Simulation summary

ClH (P63/m, #176) by a learned potential, harmonic, on a structure that the potential relaxed and DFT didn't -> lowest Γ-point optical phonon frequency from a machine-learned potential (negative if imaginary) 38 1/cm, MLIP highest zone-center phonon frequency without the non-analytical correction 2904 1/cm, MLIP-predicted frequency of the softest cell-doubling mode (negative for an unstable mode) -57 1/cm, most negative phonon frequency (MLIP, 0 if no imaginary modes) -122 1/cm, highest phonon frequency from a machine-learned interatomic potential 2917 1/cm; vs experimental value: ClH (Cmc21): highest zone-centre phonon 2748 cm⁻¹ (77 K, vibrational spectroscopy)